Crystal; Space group; Case; experimental value; Functional; Mean atomic volume [Å^3/atom]
ordered Zn₀.₅Hg₀.₅S₀.₅Se₀.₅; R3m, No. 160; +1% [11-20] uniaxial strain; -; MACE-MPA-0 (machine-learned potential); 25.4
SrCd2Sb2; P-3m1; +0.75% biaxial strain in the (10-10) plane; unstrained SrCd2Sb2 (P-3m1): volume 30.04 Å³/atom (diffraction); PET-OMat-S (machine-learned potential); 31.8
ordered Sn₀.₅Ge₀.₅Se; R-3m, No. 166; (0001) in-plane biaxial strain of +1%; -; PBEsol+SOC; 24.1
tantalum tin platinum sulfide TaSnPtS₆; P3m1, No. 156; under an applied pressure of 3 GPa; -; vdW-DF-cx; 18.8
Co-Pd compound Co₉Pd₅; P3m1, No. 156; -; -; PET-OMat-S (machine-learned potential); 12.7
ScAlO3; R32; -; ScAlO3 (Pnma): volume 9.30 Å³/atom (283 K, diffraction); DFT (PBEsol); 10.0
Nb₂CN; P4/nmm, No. 129; -; -; PET-OMAD-S (machine-learned potential); 10.8
vanadium tungsten nitride VW₂N₃; R32, No. 155; R32-type order, 67% pairs of dissimilar atoms; -; PET-OMAD-S (machine-learned potential); 9.6
molybdenum vanadium sulfide MoVS₄; P-6m2, No. 187; -; -; rev-vdW-DF2; 17.4
tantalum pentoxide; Cmmm, No. 65; (001) in-plane biaxial strain of +1.5%; unstrained Ta2O5 (Pmmm): volume 12.73 Å³/atom (diffraction); revPBE; 14.7
Sr2HfRuO6; P4/mbm; -; -; DFT-LDA; 12.2
FeSrNO₂; P4/mmm, No. 123; under an applied pressure of 5 GPa; -; SevenNet-l3i5 (machine-learned potential); 11.5
gadolinium iron silicide Gd₃Fe₁₁Si₄; P6/mmm, No. 191; -; -; PBE+U; 14.5
ordered CdS₀.₅Se₀.₂₅Te₀.₂₅; I-4m2, No. 119; -; -; MACE-MPA-0 (machine-learned potential); 23.6
Sb3Al4P4As3; R3m; -; -; DFT (PBE); 24.5
ferrite (iron); -; -; volume 11.78 Å³/atom (298 K, diffraction); RPBE; 11.7